When ordered CuI0.5Br0.5 (space group P-4m2, no. 115) is calculated with DFT (PBEsol), the average volume per atom is 23.9 Å^3/atom. When a neutral vacancy on the Se sublattice in GeSc2SeTe3 (space group Imm2, no. 44) (35-atom supercell) is calculated with DFT (PBEsol) (remark: doubtful: the moment doesn't fit the electron count, so bands are partly filled on this k-mesh), the cell spin magnetic moment is 0.586 Bohr magnetons and the largest atomic spin magnetic moment is 0.130 Bohr magnetons. We ran HSEsol on ThPtSn (space group F-43m, no. 216) and found that its calculated max. energy gap near EF is 1.079 eV and its calculated ε(lowest unoccupied) − ε(highest occupied) is 1.079 eV. When the (0001) face of A-lanthanum sesquioxide (6.2-Å-thick slab) is calculated with DFT (PBE), the electron affinity (EA) is 1.76 eV. When La2O3 (P-3m1) is measured, the electron affinity is 1.9 eV. When titanium diantimonide (space group I4/mcm, no. 140) is calculated with DFT (r2SCAN), the average volume per atom is 21.7 Å^3/atom. As measured, it has a volume of 21.51 Å³/atom (293 K, diffraction). When the (11-20) surface of MgCdSSe (space group P3m1) (8.3 Å film) is calculated with HSE06@PBE, the electron affinity (EA) is 3.68 eV. When a neutral O vacancy (site 5 of 5) in Ba3AlNbO7 (space group I4mm) (24-atom cell, from the pure elements) is calculated with DFT (PBE) (remark: doubtful: it includes the strain energy of another functional's geometry), the formation energy is 5.53 eV. When the (100) face of HfNiSi2 (space group Pmn2_1, no. 31) (7.7-Å-thick slab) is calculated with DFT (r2SCAN), the work function is 4.15 eV.